According to DFT-PBEsol, GaO7VY2 [Cm] has a lattice constant a of 6.874 Å, a lattice constant b of 9.235 Å, a lattice constant c of 5.051 Å, a density of 4.350 g/cm³, a mean distance to the nearest neighbour of 1.842 Å and a β of the conventional cell of 102.2 °.
At the DFT-PBEsol level, CaCu5-type Co5La shows a lattice constant a of 4.926 Å, a lattice constant c of 3.925 Å, a density of 8.728 g/cm³ and a mean distance to the nearest neighbour of 2.494 Å. In the lab, it shows a = 5.105, c = 3.966 Å and a density of 8.03 g/cm³ (X-ray density).
According to DFT (r2SCAN), SiO2 (silica) [C2221] (ε_biax = -2% in the (001) plane) has a lattice constant a of 4.844 Å, a lattice constant b of 8.668 Å, a lattice constant c of 8.209 Å, a density of 2.316 g/cm³, a mean distance to the nearest neighbour of 1.607 Å and a shortest distance from O to its first shell of neighbours of 1.602 Å. When SiO2 (C2221) is measured, a = 5.034, b = 8.755, c = 8.212 Å (diffraction, on the paper's own axes). When unstrained SiO2 (α-tridymite, C2221) is measured, the density is 2.26 g/cm³.
At the DFT (r2SCAN) level, Al2CoNi2Ti [Amm2] shows a lattice constant a of 4.058 Å, a lattice constant b of 4.049 Å, a lattice constant c of 9.005 Å, a density of 6.242 g/cm³, a mean distance to the nearest neighbour of 2.419 Å and a shortest distance from Ni to its first shell of neighbours of 2.394 Å.
According to DFT-PBE, GeHf2O6 [C222] (ε_biax = +1% in the (100) plane) has a lattice constant a of 5.956 Å, a lattice constant b of 10.22 Å, a lattice constant c of 6.597 Å, a density of 4.345 g/cm³, a mean distance to the nearest neighbour of 1.842 Å and a shortest distance from Ge to its first shell of neighbours of 1.760 Å.
At the DFT-PBEsol level, GeSiV [Fdd2] shows a lattice constant a of 4.631 Å, a lattice constant b of 8.484 Å, a lattice constant c of 8.143 Å, a density of 6.296 g/cm³ and a mean distance to the nearest neighbour of 2.501 Å.
At the DFT-PBE level, CdO4SnZn [Pmma] shows a lattice constant a of 6.268 Å, a lattice constant b of 3.306 Å, a lattice constant c of 9.071 Å, a density of 6.368 g/cm³, a mean distance to the nearest neighbour of 2.061 Å and a shortest distance from Sn to its first shell of neighbours of 2.003 Å.
At the DFT-PBE level, Fe2Ni [I4/mmm] (at p = 3 GPa) shows a lattice constant a of 2.480 Å, a lattice constant c of 11.06 Å, a density of 8.319 g/cm³, a mean distance to the nearest neighbour of 2.480 Å, a shortest distance from Ni to its first shell of neighbours of 2.480 Å and a longest distance from Ni to its first shell of neighbours of 2.513 Å.